DFT results

At the HSE level, BeLiAsO₄ (space group R3, No. 146) shows a calculated minimum direct band gap of 6.48 eV.
According to r²SCAN, Fe₂ScSi₂ (space group Pbcm, No. 57) has a magnetization M of 0.00 μ_B/atom.
At the HSE level, ZrAg₂TeO₆ (space group C2/m, No. 12) shows a calculated E_gap of 3.38 eV.
At the r²SCAN+rVV10 level, ordered AgI₁.₅Br₀.₅ (space group P2₁/m, No. 11) shows a magnetization M of 0.00 μ_B/atom.
According to the RPA on the volume (on r²SCAN's orbitals), famatinite Cu₃SbS₄ (space group I4̄2m, No. 121) has a RPA equilibrium volume of 19.26 Å3/atom. Measurements on it find a volume of 19.55 Å³/atom (diffraction).
According to r²SCAN, Zr3MoN4 (space group Pm-3m) has a mass density of 7.57 g/cm^3, a decomposition energy (negative if stable) of 116 meV per atom, a cohesive energy of 6.73 eV per atom and a N(E_F) of 0.32 per eV per atom.
At the r²SCAN level, Au₄Ti (space group I4/m, No. 87) shows a maximum local magnetic moment of 0.57 μB, a saturation magnetization of 0.00 T, an abs(P(E_F)) of 0.00 % and a lowest energy among non-FM spin configurations, referenced to FM of -13 meV per magnetic atom.
At the r²SCAN level, isoferroplatinum (Pt₃Fe) shows a modulus of rigidity (G) of 96 GPa and an E of 255 GPa.